Computed values

| formula | symmetry | case | theory | remark | result | measured |
|---|---|---|---|---|---|---|
| Y2Cu3GaGe4 | P-4m2 | neutral Y antisite on the Ge site (site 2 of 3), supercell of 30 atoms | DFT (r2SCAN) | - | density of states within about 0.4 eV of the Fermi level 0.333 states/eV per atom | - |
| Y5Ru2O12 | C2/m | Fe substitutional on Ru, sublattice concentration 1/4 | DFT-PBEsol | doubtful: two programs disagree under PBEsol | net spin moment of the cell 12 μB; largest spin moment on one atom 3.040 μB | - |
| CeTeCl | - | (001) film, about 8 Å thick, with O for the outermost Te | DFT (r2SCAN) | - | work function 4.10 eV | - |
| HfFe2Al | Immm | - | DFT (r2SCAN) | doubtful: the cells may be in different spin or electronic states, so their differences needn't come from the stated change | density of states within about 0.4 eV of the Fermi level 0.871 states/eV per atom; spin polarisation near the Fermi level -78.95 %; largest spin moment on one atom 0.624 μB | - |
| Ca6Pd2Ge | P-62m | - | optB88-vdW | doubtful: it includes the strain energy of another functional's geometry | formation energy -0.56 eV/atom | - |
| PtTeCl2 | P-1 | sheet, 2 layers | TASK | - | electron affinity 5.35 eV | - |
| HfMoO4 | I41/amd | neutral Xe in an interstitial position, supercell of 24 atoms | TASK | - | net spin moment of the cell 6.002 μB; largest spin moment on one atom 1.740 μB | - |
| Ag3Al7 | - | thin film exposing the (110) face, parent-cubic {551} orientation, thickness of about 12 Å, with replacement of the outermost aluminum by indium | DFT-PBEsol | - | mean distance to the nearest neighbour 2.745 Å; height between the outermost atoms 11.53 Å; distance from a replaced site to the nearest atom of the rest of the film 2.924 Å | - |
| TiSi4C5 | Cm | P substitutional on C (site 3 of 5), 6.67% P substitution | r2SCAN+D3(BJ) | doubtful: the cell isn't fully relaxed | net spin moment of the cell 0.469 μB; largest spin moment on one atom 0.076 μB | - |
| La3PdGa3Ge2 | P-62m | - | hybrid DFT (HSE06) | - | bulk modulus 74 GPa | - |
| ordered Cd0.25Zn0.75O | I-42m | (100) surface plane, 7.0 Å thin film | DFT-PBEsol | - | electron affinity 5.96 eV | - |
| LaScAl2 | Fm-3m | neutral La-on-Al antisite, 64-atom cell, from the pure elements | r2SCAN+SOC | - | formation energy 1.33 eV | - |
| TiSe2O6 | R3 | - | r2SCAN+D3(BJ) | - | lattice constant a 4.903 Å | - |
| Hf3Mo2Pd | Cmmm | (010) surface plane, 13.7 Å thin film | r2SCAN+SOC | doubtful: it includes the strain energy of another functional's geometry | surface energy 2.63 J/m2 | - |
| Ba3SiO | Pnma | N substitutional on O, sublattice concentration 1/8 | DFT (r2SCAN) | - | lattice constant a 7.618 Å; lattice constant b 10.76 Å; lattice constant c 7.563 Å; mean distance from the doped site to its 6 nearest neighbours 2.706 Å; change in volume per atom 0.225 % | - |
| MoWS2Se2 | P2/m | - | PET-OMat-S+D3(BJ) (machine-learned potential) | - | bulk modulus 58 GPa | - |
| Sc4Pt2AgCu | R-3m | neutral Cu antisite on the Ag site, supercell of 32 atoms | HISS | - | density of states within about 0.4 eV of the Fermi level 0.469 states/eV per atom | - |
| TiNbWAl | F-43m | neutral W antisite on the Nb site, 32-atom cell, μi = μi(pure element) | DFT (r2SCAN) | - | formation energy 0.47 eV | - |
| InS | R-3m | - | HSE06+D3 | - | computed band gap 1.73 eV | InS (orthorhombic, Pnnm): band gap = 2.11 eV (single crystal, 10 K, optical absorption) |
| AlSiP3 | Pnma | (001) surface plane, 6.1 Å thin film | DFT (r2SCAN) | - | ionization potential 5.34 eV | - |
| AuZn2Ga | P4/mmm | (110) surface plane, 9.8 Å thin film | DFT-PBEsol | - | surface energy 0.55 J/m2 | - |
| TiIn2 | Cmmm | - | DFT-PBEsol | - | bulk modulus 91 GPa | - |
| Mg2Sc6N | Fm-3m | (111) surface plane, 10.4 Å thin film | hybrid DFT (HSE06) | - | work function 4.09 eV | - |
| MgHf3N4 | Pm-3m | neutral vacancy on the N sublattice (next to 4 Hf and 2 Mg), 32-atom cell, μi = μi(pure element) | DFT-PBEsol | - | formation energy 4.03 eV | - |
| Ga6PAs5 | C2 | (100) surface plane, 17.9 Å thin film | MS0 | - | electron affinity 3.95 eV | - |
| hexagonal Ga2S3 | - | Pb substitutional on Ga (site 2 of 2), sublattice concentration 1/12 | DFT (r2SCAN) | - | lattice constant a 6.558 Å; lattice constant c 18.35 Å; mean distance from the doped site to its 4 nearest neighbours 2.693 Å; change in volume per atom 4.465 % | - |
| Y3ScIn4 | P4/mmm | - | r2SCAN+rVV10 | - | volume 25.1 Å³/atom | - |
| FeRh4Si2 | R-3m | - | DFT-PBEsol | - | bulk modulus 231 GPa | - |
| FeCoGa | I4mm | (100) surface plane, 5.7 Å thin film | DFT (r2SCAN) | - | density of states within about 0.2 eV of the Fermi level 0.575 states/eV per atom; largest spin moment on one atom 2.920 μB | - |
| Ag2HfCl6 | - | neutral vacancy on the Ag sublattice in a sheet, supercell of 36 atoms | DFT (r2SCAN) | - | net spin moment of the cell 1 μB; largest spin moment on one atom 0.101 μB | - |
| Ca2CuZn4Si3 | C222 | Sb substitutional on Si (4-fold site), sublattice concentration 1/9 | DFT (r2SCAN) | - | lattice constant a 5.753 Å; lattice constant b 5.784 Å; lattice constant c 10.72 Å; mean distance from the doped site to its 4 nearest neighbours 2.655 Å; change in volume per atom 2.148 % | - |
| Li2Cd2PSb | R3m | neutral Li-on-Cd antisite (next to 6 Li, 3 P and 1 Sb), 24-atom cell, from the pure elements | DFT (r2SCAN) | - | formation energy -0.60 eV | - |